Relaxed structures from a DFT study of Ir on Ti's site in TiO2 (I41/amd)

They can include metastable forms and reference structures, such as a clean host or a free molecule. Learned potentials proposed many of the starting structures, and made any amorphous part.

A periodic cell (IrO48Ti23, charge +5, net moment 2 μB), relaxed in DD-RSH-CAM with forces of up to 0.15 eV/Å left:
72
Lattice="0 0 9.58 -7.5551 7.5551 0 -9.4438 -1.8888 4.79" pbc="T T T"
Ti -4.015 2.864 1.118
Ti -7.53 6.359 1.283
O -5.744 2.816 1.61
O -9.41 6.664 1.618
O -3.775 2.844 3.091
O -7.6 2.751 3.19
O -7.553 6.503 3.179
O -11.308 6.628 3.158
Ti -9.481 3.058 3.459
Ti -5.629 -0.956 3.598
Ti -5.738 2.822 3.637
Ti -9.441 6.701 3.551
O -5.617 0.942 4.022
O -1.817 1.002 3.999
O -13.219 4.723 4.016
O -5.666 4.695 4.014
O -9.397 0.923 4.116
O -9.464 4.749 4.061
O -5.649 -0.943 5.558
O -13.233 2.827 5.565
O -5.666 2.819 5.556
O -9.463 6.69 5.563
O -9.391 -0.974 5.713
O -9.424 2.844 5.74
Ti -5.52 0.923 5.943
Ir -9.402 0.914 5.992
Ti -1.869 0.997 5.993
Ti -13.22 4.73 5.983
Ti -5.678 4.704 5.982
Ti -9.477 4.952 6.076
O -11.237 1.035 6.22
O -7.586 0.929 6.385
O -3.74 0.95 6.409
O -15.123 4.732 6.405
O -11.323 4.713 6.41
O -7.588 4.673 6.404
O -9.489 0.911 7.907
O -5.64 0.929 7.936
O -13.219 4.719 7.946
O -5.693 4.704 7.946
O -1.837 1.013 7.97
O -9.451 4.819 7.969
Ti -7.558 4.622 8.338
Ti -7.37 0.881 8.441
Ti -3.703 0.96 8.417
Ti -15.089 4.682 8.38
Ti -11.358 4.769 8.387
Ti -11.527 1.008 8.53
O -7.572 -0.962 8.795
O -11.304 2.847 8.811
O -7.629 2.775 8.788
O -3.854 2.843 8.794
O -11.326 6.642 8.815
O -7.536 6.569 8.847
O -7.537 0.909 10.334
O -15.097 4.704 10.345
O -11.417 0.978 10.365
O -3.722 0.987 10.354
O -7.553 4.629 10.354
O -11.349 4.754 10.355
Ti -7.471 -1.016 10.758
Ti -7.615 2.744 10.765
Ti -11.412 2.93 10.787
Ti -11.317 6.644 10.776
O -9.429 -1.027 11.18
O -5.648 -0.934 11.201
O -13.234 2.867 11.211
O -9.473 2.914 11.198
O -7.555 -0.93 12.752
O -11.326 2.799 12.768
Ti -9.387 -1.191 13.013
Ti -13.26 2.861 13.173
